{"compound": "Mn3 N1 Zn1", "space_group": "Pm-3m, cubic", "measured": "ordered moment = 0.617 μB (cubic, for Mn, 4.2 K, Mn I site)", "method": "GGA-PBE", "highest magnetic moment on any atom [Bohr magnetons]": 2.22, "spontaneous magnetization [T]": 0.00, "modulus of the electron spin polarization P(EF) [%]": 0.0, "energy advantage of parallel spin alignment over the best alternative arrangement [meV per magnetic atom]": -48}
{"compound": "P3 Sc7", "space_group": "P6_3mc, hexagonal", "method": "r²SCAN", "highest magnetic moment on any atom [Bohr magnetons]": 0.15, "spontaneous magnetization [T]": 0.06, "modulus of the electron spin polarization P(EF) [%]": 28, "energy advantage of parallel spin alignment over the best alternative arrangement [meV per magnetic atom]": 15}
{"compound": "As1 Mn1 Na1", "space_group": "P4/nmm, tetragonal", "measured": "ordered moment = 4.01 μB (for Mn, at 14 K, by neutron diffraction)", "method": "r²SCAN", "highest magnetic moment on any atom [Bohr magnetons]": 3.96, "spontaneous magnetization [T]": 0.00, "energy advantage of parallel spin alignment over the best alternative arrangement [meV per magnetic atom]": -461}
{"compound": "Ba2 Eu1 S7", "space_group": "C2, monoclinic", "method": "r²SCAN", "remark": "the magnetic order is undecided", "highest magnetic moment on any atom [Bohr magnetons]": 6.77, "spontaneous magnetization [T]": 0.31, "modulus of the electron spin polarization P(EF) [%]": 91, "energy advantage of parallel spin alignment over the best alternative arrangement [meV per magnetic atom]": 2}
{"compound": "Cl6 Eu2 Sn1", "space_group": "Immm, orthorhombic", "method": "r²SCAN+rVV10", "remark": "the magnetic order is undecided", "highest magnetic moment on any atom [Bohr magnetons]": 6.89, "spontaneous magnetization [T]": 0.67, "energy advantage of parallel spin alignment over the best alternative arrangement [meV per magnetic atom]": 1}
{"compound": "SrAgGe", "space_group": "P63/mmc", "method": "r²SCAN+rVV10", "highest magnetic moment on any atom [Bohr magnetons]": 0.14, "spontaneous magnetization [T]": 0.07, "modulus of the electron spin polarization P(EF) [%]": 52, "energy advantage of parallel spin alignment over the best alternative arrangement [meV per magnetic atom]": 17}
{"compound": "Os1 P3", "space_group": "Pnma, orthorhombic", "method": "r²SCAN", "highest magnetic moment on any atom [Bohr magnetons]": 0.39, "spontaneous magnetization [T]": 0.00, "modulus of the electron spin polarization P(EF) [%]": 0.0, "energy advantage of parallel spin alignment over the best alternative arrangement [meV per magnetic atom]": -13}
{"compound": "κ-carbide Co3AlC", "method": "r²SCAN", "highest magnetic moment on any atom [Bohr magnetons]": 0.99, "spontaneous magnetization [T]": 0.65, "modulus of the electron spin polarization P(EF) [%]": 5, "energy advantage of parallel spin alignment over the best alternative arrangement [meV per magnetic atom]": 19}
{"compound": "BiNi3S2", "space_group": "I4/mmm", "method": "r²SCAN", "remark": "the magnetic order is undecided", "highest magnetic moment on any atom [Bohr magnetons]": 0.72, "spontaneous magnetization [T]": 0.17, "modulus of the electron spin polarization P(EF) [%]": 33, "energy advantage of parallel spin alignment over the best alternative arrangement [meV per magnetic atom]": 1}
{"compound": "Sn1 Ti2", "space_group": "I4/mmm, tetragonal", "method": "r²SCAN", "highest magnetic moment on any atom [Bohr magnetons]": 0.76, "spontaneous magnetization [T]": 0.00, "modulus of the electron spin polarization P(EF) [%]": 0.0, "energy advantage of parallel spin alignment over the best alternative arrangement [meV per magnetic atom]": -4.1}
{"compound": "ferrite (Fe)", "measured": "ordered moment = 2.2 μB (bcc, for Fe, 0 K, neutron diffraction), saturation magnetisation = 2.16 T (bcc, 293 K)", "method": "r²SCAN", "highest magnetic moment on any atom [Bohr magnetons]": 2.81, "spontaneous magnetization [T]": 2.62, "modulus of the electron spin polarization P(EF) [%]": 66, "energy advantage of parallel spin alignment over the best alternative arrangement [meV per magnetic atom]": 365}
{"compound": "NiCr2Se2S2", "space_group": "Imma", "method": "r²SCAN", "highest magnetic moment on any atom [Bohr magnetons]": 2.73, "spontaneous magnetization [T]": 0.36, "modulus of the electron spin polarization P(EF) [%]": 87}
{"compound": "Cl6 Cs2 Pu1", "space_group": "P-3m1, trigonal", "method": "r²SCAN+rVV10", "highest magnetic moment on any atom [Bohr magnetons]": 3.85, "spontaneous magnetization [T]": 0.16, "energy advantage of parallel spin alignment over the best alternative arrangement [meV per magnetic atom]": 1}
{"compound": "U2NiGa6", "space_group": "Fm-3m", "method": "r²SCAN", "highest magnetic moment on any atom [Bohr magnetons]": 2.41, "spontaneous magnetization [T]": 0.00, "modulus of the electron spin polarization P(EF) [%]": 0.0, "energy advantage of parallel spin alignment over the best alternative arrangement [meV per magnetic atom]": -73}
{"compound": "BaOsN", "space_group": "P4/mmm", "method": "r²SCAN+D3", "remark": "the magnetic order is undecided", "highest magnetic moment on any atom [Bohr magnetons]": 0.26, "spontaneous magnetization [T]": 0.00, "modulus of the electron spin polarization P(EF) [%]": 0.0, "energy advantage of parallel spin alignment over the best alternative arrangement [meV per magnetic atom]": -2}
{"compound": "Fe1 Rb1 S1 Se1", "space_group": "Immm, orthorhombic", "method": "r²SCAN+rVV10", "highest magnetic moment on any atom [Bohr magnetons]": 3.23, "spontaneous magnetization [T]": 0.00}